First-principles data

Formula & Space group & experimental value & Functional & Volume [Å³ per atom] \\
\hline
Pd5GaP & P4/mmm & - & DFT-r2SCAN & 15 \\
LiLa3MnO7 & P21/m & - & DFT-r2SCAN & 12 \\
Bi4Te5S & R-3m & - & r2SCAN+rVV10 & 34 \\
Sc(TeO₃)F & Pnna & volume = 14.60 Å³/atom (293 K, diffraction) & DFT-r2SCAN & 15 \\
HoGeSi & Cmcm & - & DFT-r2SCAN & 20 \\
Zn₄TeSe₂S & I4̄2m & - & DFT-r2SCAN & 23 \\
Sr₃Ir₂Sn₂ & Pbcm & - & r2SCAN+rVV10 & 27 \\
Y₂PdGe & P2₁/m & - & DFT-r2SCAN & 23 \\
Nb₂Ni₅ & Ibam & - & DFT-r2SCAN & 13 \\
CsAg₂NbSe₄ & Ama2 & - & r2SCAN+rVV10 & 30 \\
BaAu₂S₂ & I4₁/amd & volume = 26.10 Å³/atom (293 K, diffraction) & DFT-r2SCAN & 27 \\
Ba₃Al₂Ge₃ & Cmcm & - & r2SCAN+rVV10 & 28 \\
Sc₂CoCuSn₂ & P3m1 & - & DFT-r2SCAN & 19 \\
Mg₄Ni & I4/m & - & r2SCAN+rVV10 & 18 \\
MgZn2Se3 & Cmc21 & - & r2SCAN+rVV10 & 24 \\
ZnAu₂SnSe₄ & I4̄ & - & DFT-HSE06 & 26 \\
SrAgGe₂ & Pnma & - & DFT-r2SCAN & 23 \\
ZnAlON & Pmc21 & - & DFT-r2SCAN & 11 \\
trirutile cobalt tantalate & - & volume = 11.43 Å³/atom (diffraction) & r2SCAN+U & 11 \\
Hf₅ZrC₄ & C2/m & - & DFT-r2SCAN & 15 \\
Sm₂(CN₂)₃ & C2/m & - & DFT-r2SCAN & 14 \\
monoclinic lithium zirconate & - & - & DFT-r2SCAN & 10 \\
tricobalt carbide & Pnma & - & DFT-r2SCAN & 9 \\
Zr₆ZnTe₂ & P6̄2m & - & DFT-r2SCAN & 22 \\
Sr₂ZnIrO₆ & I4/m & - & DFT-r2SCAN & 12 \\
Cd₂SnSe₄ & I4̄ & - & r2SCAN+rVV10 & 28 \\
WRe₃ & P6̄m2 & - & DFT-r2SCAN & 15 \\
Tl4PbTe3 & I4/mcm & volume = 31.96 Å³/atom (diffraction) & r2SCANh & 33 \\
Sr2Ir & Fm-3m & - & DFT-r2SCAN & 31 \\
Nb4BeC2 & P-3m1 & - & DFT-r2SCAN & 13 \\
W₅Al & Cmmm & - & revTPSS & 15 \\
lanthanum oxyorthosilicate & C2/c & - & r2SCAN+rVV10 & 15 \\